MACE-MPA-0 (machine-learned potential) gives carbon (Fd-3m, no. 227) a longitudinal acoustic velocity (polycrystalline average) of 16.02 km/s, a polycrystalline transverse sound velocity of 10.73 km/s and an elastic Debye temperature θ_D of 1951 K. As measured, it has a longitudinal speed of sound of 18.1 km/s (diamond, 298 K), a transverse speed of sound of 12300 m/s (diamond) and a Debye temperature of 2200 K (diamond, approximate).
DFT-PBE gives PbSbAsO6 (P312, no. 149) a longitudinal acoustic velocity (polycrystalline average) of 5.066 km/s, a polycrystalline transverse sound velocity of 2.708 km/s and an elastic Debye temperature θ_D of 371.4 K.
DFT-PBEsol gives SnSi2N4 (P21/m) a longitudinal acoustic velocity (polycrystalline average) of 7.976 km/s, a polycrystalline transverse sound velocity of 3.865 km/s and an elastic Debye temperature θ_D of 559.8 K.
DFT-PBE predicts that Sn7Ge (P-43m, no. 215) has a longitudinal acoustic velocity (polycrystalline average) of 3.512 km/s, a polycrystalline transverse sound velocity of 1.991 km/s and an elastic Debye temperature θ_D of 201.3 K.
DFT-PBEsol predicts that In2GaAlSbAs3 (Pmm2, no. 25) has a longitudinal acoustic velocity (polycrystalline average) of 4.342 km/s, a polycrystalline transverse sound velocity of 2.401 km/s and an elastic Debye temperature θ_D of 266.1 K.
PET-OMat-S (machine-learned potential) predicts that AlGa5PAs2Sb3 (Pm, no. 6) has a longitudinal acoustic velocity (polycrystalline average) of 4.479 km/s, a polycrystalline transverse sound velocity of 2.628 km/s and an elastic Debye temperature θ_D of 291.8 K.
SevenNet-l3i5 (machine-learned potential) predicts that AlIn5As4Sb2 (C222, no. 21) has a longitudinal acoustic velocity (polycrystalline average) of 3.723 km/s, a polycrystalline transverse sound velocity of 1.903 km/s and an elastic Debye temperature θ_D of 202.7 K.
DFT-r2SCAN gives CdO (Fm-3m) a longitudinal acoustic velocity (polycrystalline average) of 5.188 km/s, a polycrystalline transverse sound velocity of 2.552 km/s and an elastic Debye temperature θ_D of 362.5 K. Measurements on it find a Debye temperature of 450 K.
DFT-PBE predicts that Li4Zn4AsP3 (P-43m) has a longitudinal acoustic velocity (polycrystalline average) of 5.681 km/s, a polycrystalline transverse sound velocity of 3.519 km/s and an elastic Debye temperature θ_D of 455.7 K.
PET-MAD-S 1.6 (machine-learned potential) gives Al2GaPAs2 (P1, no. 1) a longitudinal acoustic velocity (polycrystalline average) of 5.744 km/s, a polycrystalline transverse sound velocity of 3.316 km/s and an elastic Debye temperature θ_D of 390.8 K.
DFT-r2SCAN predicts that zinc-blende cuprous chloride has a longitudinal acoustic velocity (polycrystalline average) of 4.023 km/s, a polycrystalline transverse sound velocity of 1.469 km/s and an elastic Debye temperature θ_D of 185.4 K. As measured, it has a longitudinal speed of sound of 3.512 km/s (zincblende, Hill average from single-crystal stiffnesses, ultrasonic pulse), a transverse speed of sound of 1.456 km/s (zincblende, Hill average from single-crystal stiffnesses, ultrasonic pulse) and a Debye temperature of 179 K.
PET-OMat-S (machine-learned potential) gives A15 Nb3Si (Pm-3n) a longitudinal acoustic velocity (polycrystalline average) of 5.758 km/s, a polycrystalline transverse sound velocity of 2.773 km/s and an elastic Debye temperature θ_D of 362.0 K. In experiments on it, the Debye temperature is 310 K (A15).
MACE-MPA-0 (machine-learned potential) gives Mg3Pr (Fm-3m, no. 225) (remark: not the ground state) a longitudinal acoustic velocity (polycrystalline average) of 4.588 km/s, a polycrystalline transverse sound velocity of 2.741 km/s and an elastic Debye temperature θ_D of 307.2 K.
DFT-PBE gives CaMg7Si4 (P-43m, no. 215) a longitudinal acoustic velocity (polycrystalline average) of 7.173 km/s, a polycrystalline transverse sound velocity of 4.388 km/s and an elastic Debye temperature θ_D of 510.7 K.
DFT-r2SCAN predicts that zinc-blende InP (F-43m) has a longitudinal acoustic velocity (polycrystalline average) of 4.937 km/s, a polycrystalline transverse sound velocity of 2.716 km/s and an elastic Debye temperature θ_D of 305.3 K. When it is measured, the longitudinal speed of sound is 4.99 km/s, the transverse speed of sound is 3.1 km/s and the Debye temperature is 321 K (zincblende, 0 K).
MACE-MPA-0+D3(BJ) (machine-learned potential) predicts that Ga3Al3As3Sb2P (P31m, no. 157) has a longitudinal acoustic velocity (polycrystalline average) of 5.154 km/s, a polycrystalline transverse sound velocity of 2.735 km/s and an elastic Debye temperature θ_D of 315.1 K.